Simulation summary

| Compound | Space group | Theory | Result | experiment |
|---|---|---|---|---|
| AcCl3 | P63/m | r2SCAN+rVV10 | 300 K lattice thermal conductivity (LTC) in the lowest-κ direction from r2SCAN Boltzmann transport calculations 2.07 W/mK; off-diagonal fraction κOD/κL at room temperature (BTE, r2SCAN) 5 %; ⟨Γ/ω⟩ (phonon BTE, r2SCAN, 300 K) 2.0 %; max-to-min anisotropy ratio of the phonon thermal conductivity at room temperature from r²SCAN BTE calculations 1.89; Λ50 at room temperature (phonon BTE, r2SCAN) 30.0 nm; average lattice thermal conductivity κL at room temperature without isotope scattering (Boltzmann transport equation, r2SCAN) 2.70 W/mK | - |
| RaNi2Ge | P63/mmc | r2SCAN | electrical resistivity due to phonon scattering at room temperature along the least resistive direction 16.60 μΩ·cm; electrical resistivity anisotropy ratio (max/min) 11.56; phonon contribution to the resistivity at 77 K (Ziman formula, r2SCAN meta-GGA) 4.59 μΩ·cm; temperature coefficient of resistivity (TCR) due to electron-phonon scattering at room temperature, calculated with r2SCAN 0.35 % per K; Drude relaxation time at room temperature (r2SCAN) 8.7 fs; r2SCAN plasma frequency 4.85 eV | - |
| CsZnScSe3 | Cmcm | r2SCAN, averaged at 300 K | average effective mass of holes 0.62 m₀ | - |
| Li3AlGe | R3m | r2SCAN | net magnetization 0.00 Bohr magnetons per atom | - |
| KHgAs | Cmcm | HSE06 | calculated VBM–CBM gap 1.13 eV | KHgAs (P63/mmc): band gap = 0.14 eV (single crystal, thermal activation fit of resistivity) |
| YCuS2 | Pnma | r2SCAN | electron effective mass m* 0.93 m₀ | - |
| ThC2 | I4/mmm | PBEsol | crystallographic density Dx 9.50 g/cm³; total density of states (TDOS) at EF 0.45 per eV per atom | ThC2 (monoclinic, C2/c): density = 9 g/cm³ (298 K) |
| NaAc2Cu3O6 | C2/m | r2SCAN+rVV10, from the optical spectrum | plasma frequency of the conduction electrons 3.67 eV | - |
| BeGeN2 | Cmmm | r2SCAN | electron effective mass m* 0.32 m₀ | - |
| Cu2SeS | P-6m2 | vdW-DF3-opt2 | crystallographic density Dx 5.33 g/cm³; signed distance to the hull of all other phases (positive above) 43 meV/atom; total density of states (TDOS) at EF 0.30 per eV per atom | - |
| Rb2H2TeSe | C2/m | DD-RSH-CAM with spin-orbit coupling | calculated lowest direct band-to-band transition energy minus band gap in DD-RSH-CAM 0.00 eV | - |
| MgPdZn | Pnma | r2SCAN | hyperbolic bandwidth 0.00 eV; C* 8; CIELAB lightness 87; red–green coordinate a* -1; b* value 8; plasma energy (minimum over polarisation directions) 4.72 eV | - |